Computed values

crystal & symmetry & system & functional & remark & volume [Å³/atom] & measured \\
\hline
Sr2NbSnO6 & P4/mmm, #123 & - & PBE & - & 13.9 & - \\
VN & P63/mmc, #194 & under biaxial strain of -1% in the (0001) plane & LDA & - & 8.1 & unstrained VN (Fm-3m): volume 8.82 Å³/atom (293 K, diffraction) \\
cadmoindite (CdIn2S4) & - & - & LDA & - & 22.4 & volume 22.48 Å³/atom (diffraction) \\
HfZrMo4N6 & P3m1 & +0.8% biaxial strain in the (0001) plane & PBE & - & 10.9 & - \\
CoAg & R-3m, #166 & FM ordering & WC & - & 13.9 & - \\
A-type Sc2O3 & - & - & PET-OMat-S+D3(BJ) (machine-learned potential) & - & 11.0 & Sc2O3 (Ia-3): volume 11.96 Å³/atom (diffraction) \\
CuP2 & P21/c, #14 & - & r2SCAN & - & 16.0 & volume 16.14 Å³/atom (diffraction) \\
ordered MgS0.5Se0.5 & P-4m2, #115 & under biaxial strain of +1.2% in the (001) plane & r2SCAN & - & 24.5 & - \\
SiC & Imm2, #44 & - & PBEsol & - & 10.6 & SiC (24-layer polytype, R3m): volume 10.37 Å³/atom (diffraction) \\
YSc2In2N5 & Amm2 & - & PBEsol & - & 12.5 & - \\
CsMoF3 & Pm-3m, #221 & - & PBE & - & 18.9 & - \\
VCl2 & C2/m & - & PET-OMat-S+D3(BJ) (machine-learned potential) & doubtful: it relaxed to a cell whose proportions differ from the given one's by over 8% & 20.8 & - \\
Ba3Ti2PbO9 & Amm2 & at 8 GPa & CHGNet 0.3.0 (machine-learned potential) & - & 13.5 & - \\
ordered Ge0.75Si0.25 & R3m, #160 & under biaxial strain of +1.2% in the (11-20) plane & PBE & - & 23.4 & - \\
CaZn2Sb2 & P-3m1, #164 & - & PBE & - & 26.4 & volume 25.50 Å³/atom (diffraction) \\
SnSi3 & P-4m2 & - & GFN1-xTB (tight binding) & - & 24.1 & - \\
ordered Zr0.5Ti0.5GeSi & P2, #3 & under biaxial strain of +1% in the (001) plane & r2SCAN & - & 16.5 & - \\
Mg3CdZn2Te6 & Pm, #6 & - & PBE & - & 33.1 & - \\
ordered CoGe0.125Si0.875 & R3, #146 & - & PBEsol & - & 10.7 & - \\
Lu2TaPO8 & Cm, #8 & - & PBE & - & 11.6 & - \\
InFeNP & Pmm2 & +1.5% biaxial strain in the (001) plane & PET-OMAD-S (machine-learned potential) & - & 15.3 & - \\
ordered ZrI1.5Br1.5 & Pm, #6 & - & PBE+D3(BJ) & - & 33.8 & - \\
ordered Hg0.5Cd0.5Se0.5Te0.5 & Pmm2, #25 & - & PBE & - & 33.2 & - \\
hexagonal K3Sb & - & pressure: 3 GPa & vdW-DF-cx & - & 36.0 & K3Sb (P63/mmc) at ambient pressure: volume 42.02 Å³/atom (diffraction) \\
AgCrZrSe4 & P2/m, #10 & - & PBE & - & 23.5 & - \\
Zr2NCl & P-6m2 & +1.2% biaxial strain in the (0001) plane & PET-OMat-S (machine-learned potential) & - & 15.7 & - \\
Ge13Si & R3m, #160 & under biaxial strain of +1.5% in the (10-10) plane & Tersoff (force field) & - & 22.9 & - \\
SrMg2CO & P3m1, #156 & - & PBEsol & - & 15.5 & - \\
ordered Sn0.5Si0.5O2 & C2221, #20 & - & SevenNet-0 (machine-learned potential) & - & 17.8 & - \\
In6PAs3Sb2 & Cm, #8 & - & r2SCAN+D3(BJ)-ATM & - & 24.8 & - \\
TaTiCo6 & P4/mmm, #123 & - & PBE & - & 12.0 & - \\
LuScTa2O8 & P2, #3 & under biaxial strain of +0.8% in the (001) plane & MACE-MPA-0 (machine-learned potential) & - & 12.4 & - \\